First-principles data

Crystal  Symmetry  System  Theory  Remark  net magnetic moment μ [Bohr magnetons per atom]  measured
MnFePtNi9  P4mm, #99  +2% isotropic strain within the (110) plane  revPBE  -  1.0  -
rhodochrosite (manganese carbonate)  -  +1% isotropic strain within the (10-10) plane  GGA-PBEsol  -  0.0  -
BaCa3Mn4F16  Cm, #8  -  r²SCAN  -  0.0  -
Co2MnGe  Fm-3m, #225  -  GGA-PBEsol  -  1.2  saturation moment per atom = 1.267 μB (5 K, SQUID magnetometry)
Sr2NbRuO6  P4/mbm, #127  -  GGA-PBEsol  -  0.1  -
stannite-type Cu2FeGeSe4  -  at the lattice parameters of Cu2FeSnSe4  LDA  -  0.0  -
Mn2PtNi  P4/mmm, #123  -  r²SCAN  not the ground state  2.2  -
Sr2BiVO6  P4/mmm  -  r2SCAN+rVV10  not the ground state  0.1  -
Cu2MnSnSe4  Pmm2  -  GGA-PBE  -  0.6  -
LiEu2Si3  C2/m, #12  -  PBE+U  -  2.4  -
CrMnSi2  P21, #4  uniaxial strain ∥ [010]: +2%  GGA-PBE  -  0.5  -
Fe2PtNi  Pmmm  -  vdW-DF-cx  -  1.6  -